NiAl4 (space group C2/m, No. 12), 10 GPa / DFT (LDA) / longest Ni bond length in the first coordination shell: 2.699 Å / relative volume change: -8.385 %
Mg4VN4 (space group P-43m) / MACE-MPA-0 (machine-learned potential) / softest optical mode frequency at q = 0 (negative if unstable): 171.2 cm^-1
WSiC2 (space group Pm, No. 6) / DFT-r2SCAN / V/N: 12 Å^3/atom
MoWP2Br2 (space group P-6m2) / DFT (LDA) / computed band gap: 0.0 eV
Hf2Ti3N5 (space group Immm, No. 71), +3% equibiaxial strain in (010) / PET-OMAD-S (machine-learned potential) / V/N: 11 Å^3/atom
orthorhombic ruthenium diboride, +0.8% equibiaxial strain in (001) / DFT-r2SCAN / softest optical mode frequency at q = 0 (negative if unstable): 135.2 cm^-1
CsCl-type MgLa / DFT-PBEsol / V/N: 30 Å^3/atom [measured: volume = 31.29 Å³/atom (diffraction)]
Sn3Se4S2, 2D form, uniaxial strain ε_yy = +2%, y in-plane and ⊥ shortest lattice vector / HSE06@PBE / CBM depth below vacuum: 5.1 eV
VSnSe4 (space group P2/m, No. 10) / rev-vdW-DF2 / net magnetization: 0.0 μ_B/atom
anatase titania / DFT-PBEsol / hole conductivity effective mass (directional harmonic mean): 1.397 m_0 [measured: hole mass = 0.8 m_e (anatase)]
gallium(II) selenide (GaSe), 2D form / DFT-PBEsol / E_vac − E_VBM: 5.9 eV
Sr2HfZrO6 (space group I4/m), -1.5% biaxial strain in the (001) plane, other dimensions held / HSE06@PBE / computed minimum direct band gap: 5.820 eV
AuCuCd2Pb2 (space group F222, No. 22), [001] axis strained uniaxially by -1.5% / DFT-PBE / computed band gap: 0.0 eV
Co3NiSi4 (space group R3, No. 146), -3% equibiaxial strain in (0001) / DFT-PBE / V/N: 11 Å^3/atom
Pd3In5Al (space group P3m1) / DFT-PBE / N(E) within ~0.2 eV of E_F: 0.358 states/eV per atom
Au2PdAg (space group F-43m) / optB88-vdW / V/N: 17 Å^3/atom
MnCoAl2 (space group P4/mmm), -2.4% biaxial strain in the (110) plane / DFT-PBEsol / computed band gap: 0.0 eV
WReSe3Te (space group P3m1, No. 156) / rSCAN (remark: doubtful: it includes the strain energy of another functional's geometry) / formation energy: -0.2 eV/atom
BaC2 (space group R-3m) / PET-OMAD-S (machine-learned potential) / V/N: 19 Å^3/atom
Co3PdB2 (space group Fmm2, No. 42) / RPBE / N(E) within ~0.2 eV of E_F: 1.148 states/eV per atom / degree of spin polarisation around E_F: -57.76 % / largest single-site spin moment (m_max): 1.047 Bohr magnetons
ScInGa2O6 (space group R3, No. 146), +1% equibiaxial strain in (0001) / MACE-MPA-0+D3(BJ) (machine-learned potential) / V/N: 11 Å^3/atom
21R-silicon carbide / DFT-PBEsol / m_e*: 0.51 m_0 [measured: SiC (phase not stated): electron mass = 0.6 m_e]
WTi3O8 (space group C2/m, No. 12), -1% equibiaxial strain in (001) / DFT-PBEsol / computed band gap: 0.0 eV
CuSnO2 (space group P4mm) / DFT (LDA) / softest optical mode frequency at q = 0 (negative if unstable): 158.8 cm^-1
ZnHF (space group F-43m) / PBE+rVV10L / V/N: 10 Å^3/atom
Ba2YNbO6 (space group Fm-3m), -2% biaxial strain in the (111) plane / HSE06@PBE / computed minimum direct band gap: 4.839 eV [measured: unstrained Ba2YNbO6 (Fm-3m): band gap = 3.8 eV (powder, diffuse reflectance)]
spinel magnesium orthogermanate / DFT (LDA) / m_e*: 0.32 m_0
Sr2Pb2O3S (space group Fmm2, No. 42), +1.6% biaxial strain in (001), no Poisson relaxation / rev-vdW-DF2 / computed minimum direct band gap: 0.652 eV
silver aluminium sulfide (AgAlS2) (space group P3m1, No. 156) / WC / structural energy difference relative to the I-42d form: 28.39 meV atom⁻¹
AlVC2 (space group P3m1), -2% biaxial strain in the (0001) plane / DFT-PBEsol / N(E) within ~0.2 eV of E_F: 0.251 states/eV per atom / avg. in-plane stress (+ = tension): -10.23 GPa
orthorhombic TiNiSi (space group Pnma), -1% biaxial strain in the (001) plane / DFT-PBEsol / V/N: 13 Å^3/atom [measured: unstrained TiNiSi (Pnma): volume = 13.19 Å³/atom (diffraction)]
CsZnCl3 (space group R-3m, No. 166) / PW91 (remark: doubtful) / hole conductivity effective mass (directional harmonic mean): 1.205 m_0